r2SCAN+rVV10 run on inverse perovskite La₃InO finished: atomic volume = 25.9 Å³/atom
r2SCAN run on LaHf₁₅N₈ (space group Imm2, orthorhombic) finished: atomic volume = 15.9 Å³/atom
r2SCAN+rVV10 run on PbHg₇Cd₂₄Se₃₂ (space group P4̄3m, cubic) finished: atomic volume = 28.8 Å³/atom
r2SCAN+rVV10 run on La₃PbO (space group Pm3̄m, cubic) finished: atomic volume = 25.9 Å³/atom
HSE06 run on MgSn(BO3)2 (space group R-3) finished: atomic volume = 9.6 Å³/atom [experiment: volume 9.55 Å³/atom (diffraction)]
r2SCAN+rVV10 run on In₂SeS (space group P3m1, trigonal) finished: atomic volume = 32.2 Å³/atom
r2SCAN+rVV10 run on AgHg₈Cd₂₃Te₃₂ (space group P4̄2m, tetragonal) finished: atomic volume = 34.5 Å³/atom
r2SCAN+rVV10 run on Pd₄Ag₇Au (space group P1̄, triclinic) finished: atomic volume = 16.1 Å³/atom
r2SCAN run on cation-ordered rock-salt trilithium niobate finished: atomic volume = 9.2 Å³/atom [experiment: volume 9.30 Å³/atom (295 K, diffraction)]
r2SCAN+rVV10 run on AgTaWO₆ (space group Ima2, orthorhombic) finished: atomic volume = 15.3 Å³/atom
r2SCAN run on ZrIrCu (space group Imma, orthorhombic) finished: atomic volume = 15.7 Å³/atom
r2SCAN run on double perovskite yttrium nickel manganite finished: atomic volume = 10.8 Å³/atom